First-principles data

rev-vdW-DF2 gives Sn7SiC8 in P3m1 (on the lattice of Ge7SiC8) a calculated band gap of 0.00 eV. GFN1-xTB (tight binding) predicts that Al4PAs3 in Amm2 has a volume of 21.5 Å³/atom. DFT-PBE predicts that orthorhombic Li2 Nb1 O6 Ta1 in Pmm2 (shear strain of +3.6% between the [010] and [001] directions) has a mean distance to the nearest neighbour of 1.934 Å, a shortest distance from Nb to its first shell of neighbours of 1.789 Å and a longest distance from Nb to its first shell of neighbours of 2.014 Å. DFT-PBE gives Ba3SrSn4O12 in Pmm2 a volume of 14.9 Å³/atom. MACE-MPA-0 (machine-learned potential) gives orthorhombic Cl2 Co1 F2 Ni1 in Cmmm a lowest optical phonon at the zone centre (negative if imaginary) of 112.6 cm⁻¹. rev-vdW-DF2 predicts that hexagonal S4 Ta1 W1 in P-6m2 (+2% biaxial strain parallel to (0001)) has a volume of 19.4 Å³/atom. DFT-PBEsol gives orthorhombic Mg2 Pb1 S1 Se2 in Cmc2<sub>1</sub> (remark: doubtful) a hole mass (harmonic mean over directions) of 1.179 m_e. DFT-PBEsol gives PbTi2SnO6 in P4/mmm a calculated smallest direct gap of 1.207 eV. PBE+D3(BJ) predicts that rhombohedral Mo1 Se1 Te1 in R3m (+2% biaxial strain parallel to (0001)) has a strain normal to the (0001) plane of -1.303 %. DFT-PBEsol gives monoclinic Ge4 Sn1 Te5 in Cm (-1.2% uniaxial deformation along [100]) (remark: doubtful) a lattice constant c of 17.53 Å, a mean distance to the nearest neighbour of 2.858 Å, a longest distance from Te to its first shell of neighbours of 3.238 Å and a mean transverse strain of 0.290 %. GFN1-xTB (tight binding) gives AlB3N4 in Pmm2 (at 8 GPa) a calculated band gap of 0.40 eV. PET-OMat-S (machine-learned potential) gives orthorhombic silver gallium telluride in Aem2 a formation energy of -0.26 eV/atom. Measurements on AgGaTe2 (I-42d) find a formation enthalpy of -119.6 kJ/mol (298 K, EMF). HSEsol gives a two-dimensional structure of tin diselenide (cell parameters taken from SnS<sub>2</sub>) an electron affinity of 4.91 eV. DFT (r2SCAN) predicts that thiospinel CoNi<sub>2</sub>S<sub>4</sub> in Fd-3m (+2% biaxial strain parallel to (100)) has a density of states within about 0.4 eV of the Fermi level of 0.516 states/eV per atom, an energy relative to the unstrained cell of 7.743 meV/atom and a mean in-plane stress, positive in tension of 4.303 GPa. DFT (LDA) predicts that tetragonal Hf1 Li2 O4 V1 in P4/mmm has a density of states within about 0.2 eV of the Fermi level of 0.284 states/eV per atom, a spin polarisation near the Fermi level of 44.09 % and a largest spin moment on one atom of 1.575 μB. PET-MAD-S 1.6 (machine-learned potential) predicts that trigonal Al3 Cu1 Ir1 in P3m1 (-2.4% biaxial strain parallel to (10-10)) has a volume of 14.7 Å³/atom. DFT (r2SCAN) predicts that tetragonal niobium phosphide in I4<sub>1</sub>md (+0.5% biaxial strain parallel to (001)) has a volume of 16.1 Å³/atom. DFT-PBEsol gives γ-CuBr in F-43m (+1% uniaxial strain along [111]) a lattice constant a of 5.587 Å, a density of 5.465 g/cm³, a mean distance to the nearest neighbour of 2.416 Å, a shortest distance from Br to its first shell of neighbours of 2.416 Å and a longest distance from Br to its first shell of neighbours of 2.420 Å. In the lab, unstrained CuBr (F-43m) shows a density of 5.05 g/cm³. In the lab, unstrained CuBr (zinc blende, F-43m) shows a = 5.69 Å (300 K, X-ray diffraction). DFT-PBEsol gives orthorhombic Co1 Ge1 Ni1 Si1 in Pmc2<sub>1</sub> (-1% uniaxial deformation along [001]) a longest distance from Ge to its first shell of neighbours of 2.695 Å and a mean transverse strain of 0.481 %. MACE-MPA-0 (machine-learned potential) gives orthorhombic Hg3 Si1 Te1 in Pmmm a formation energy of 0.17 eV/atom. DFT-PBE gives trigonal Cd1 S1 Se1 Zn1 in P3m1 (+2% biaxial strain parallel to (0001)) (remark: without LO-TO splitting) a highest zone-center phonon frequency of 274 cm-1. DFT-PBEsol predicts that orthorhombic Al1 As4 B2 Ga1 in Pmm2 has a volume of 18.3 Å³/atom. DFT-PBE gives rhombohedral Al1 Ga1 O3 in R3c (-2% uniaxial deformation along [0001]) an energy relative to the unstrained cell of 4.088 meV/atom. TPSS predicts that hexagonal In7 Sb1 in P-6m2 (remark: doubtful) has a density of states within about 0.2 eV of the Fermi level of 0.520 states/eV per atom. PET-OMat-S (machine-learned potential) gives Pt4GeSi3 in R3m a lowest optical phonon at the zone centre (negative if imaginary) of -57.14 cm⁻¹. DFT-PBEsol predicts that rhombohedral Al2 As3 In2 Sb1 in R3m has a density of 4.822 g/cm³, a mean distance to the nearest neighbour of 2.562 Å, a lattice constant a of 4.247 Å, a lattice constant c of 41.67 Å and a mean distance from the Sb site to its 4 nearest neighbours of 2.640 Å. PET-MAD-S 1.6 (machine-learned potential) predicts that cubic Ag1 Li3 in Fm-3m has a volume of 16.5 Å³/atom. SevenNet-0 (machine-learned potential) predicts that anti-La2O3-type Mg<sub>3</sub>Sb<sub>2</sub> has a shear modulus (Hill average) of 15.16 GPa, a Young's modulus (Hill average) of 40.43 GPa, an elastic constant C11 of 59.83 GPa, an elastic constant C12 of 35.17 GPa, an elastic constant C13 of 28.71 GPa and an elastic constant C33 of 60.36 GPa. Experimentally, it has a shear modulus of 15.7 GPa (resonant ultrasound spectroscopy) and a Young's modulus of 41 GPa (approximate value). DFT-PBEsol gives rhombohedral Fe1 Pd1 in R-3m a Drude plasma energy (along c) of 5.484 eV and a resistivity times mean free path, ρλ (along c) of 12.56 10⁻¹⁶ Ω m². DFT-PBEsol gives rhombohedral Ag1 F2 Li1 in R-3m a bulk modulus of 67 GPa. GFN1-xTB (tight binding) predicts that h-boron nitride (-3% biaxial strain in (0001), no Poisson relaxation) has an energy relative to the unstrained cell of 61.32 meV/atom and a mean in-plane stress, positive in tension of -38.49 GPa. DFT (LDA) predicts that a sheet of NiPS3 (remark: doubtful) has a lowest optical phonon at the zone centre (negative if imaginary) of 127.3 cm⁻¹.